Simulation summary

BiTaO4 in Pnna by HSE06 hybrid DFT -> static dielectric constant 49 [expt.: BiTaO4 (phase not stated): static permittivity = 43.5 (ceramic, microwave frequency)]
BrLaO in #129 by r2SCAN meta-GGA -> cohesive energy 6.00 eV per atom
CsCu2I3 in #63, cell and ions relaxed in r2SCAN+rVV10 by mBJ -> theoretical least direct gap 2.78 eV
BaI4O12Pd in #1 by DFT-LDA -> formation energy -1.0 eV per atom
BiErPd in #216 by r2SCAN0 -> bulk modulus 96 GPa
HoRh in #221 by DFT (PBE) -> lattice constant a 3.410 Å [expt.: a = 3.387 Å (CsCl type)]
paraelectric ISSb in #62, cell and ions relaxed in r2SCAN+rVV10 by HISS -> theoretical band gap 2.5 eV [expt.: band gap = 1.88 eV]
hexagonal Laves phase Al2Zr by HSE06 hybrid DFT -> lattice constant a 5.277 Å, lattice constant c 8.719 Å [expt.: a = 5.282, c = 8.748 Å (Zn2Mg type)]